Simulation summary

| Formula | Space group | Case | Method | Remark | Result | experiment |
|---|---|---|---|---|---|---|
| AgInZr4 | P2/m | - | MACE-MPA-0 (machine-learned potential) | - | cell volume per atom 22 Å3/atom | - |
| rock-salt TiN | Fm-3m | +2% biaxial strain in the (111) plane | HSE | without LO-TO splitting | maximum zone-center phonon frequency (no LO-TO splitting) 526 1/cm | - |
| BiIn6SbTe4 | C2/m | - | WC | - | density of states N(E) averaged over approximately E_F ± 0.4 eV 0.355 states/eV per atom | - |
| ordered Mg0.5Cd0.5Se | Pmc21 | - | GGA-PBEsol | - | minimum optical phonon frequency ω_min at the Γ point (imaginary modes negative) 34.61 1/cm; directionally averaged lattice thermal conductivity κ_L at room temperature 5.002 W/m-K; average lattice thermal conductivity of the isotopically pure crystal at room temperature 5.130 W/m-K | - |
| ordered Ta0.75Nb0.25 | Fm-3m | - | GGA-PBEsol | - | elastic stiffness coefficient c44 63.11 GPa; free-carrier plasma energy averaged over all directions 9.040 eV; direction-averaged resistivity scaling figure of merit (ρ_0λ) 4.099 10⁻¹⁶ Ω m²; Poisson's ratio ν_H in the Hill approximation 0.359; longitudinal wave velocity of the polycrystalline aggregate 4.364 km s⁻¹; S-wave velocity of the polycrystalline material 2.047 km s⁻¹ | - |
| Al3CuRu2W2 | P4mm | - | GGA-PBEsol | - | density of states N(E) averaged over approximately E_F ± 0.2 eV 0.631 states/eV per atom; Voigt–Reuss–Hill shear modulus 76.07 GPa; polycrystalline Young's modulus (Hill) 200.7 GPa; elastic stiffness coefficient c11 220.8 GPa; elastic stiffness coefficient c12 153.2 GPa; elastic stiffness coefficient c13 160.6 GPa | - |
| InNb6V | Pm-3 | - | HSE | - | density of states N(E) averaged over approximately E_F ± 0.2 eV 0.700 states/eV per atom | - |
| RuZr5 | Cmmm | with the lattice vectors of Nb5Ru | HSE | - | calculated band gap 0.0 eV | - |
| Al3InSe3Te | Cm | - | rev-vdW-DF2 | doubtful | m_e* 0.36 m0 | - |
| Hg2GeTe4 | I-4 | - | GGA-PBEsol | doubtful: the gap is so narrow that the bands may be crossed or inverted | calculated minimum vertical band gap 0.022 eV | band gap 0.4 eV (polycrystal, Goldsmid-Sharp estimate from the measured Seebeck maximum) |
| InPS3 | Immm | - | HSE | - | calculated band gap 2.3 eV | - |
| Ag2HgS2Se2Sn | Fmm2 | +2.4% biaxial strain parallel to (001) | PET-OMAD-S (machine-learned potential) | without LO-TO splitting | maximum zone-center phonon frequency (no LO-TO splitting) 297 1/cm | - |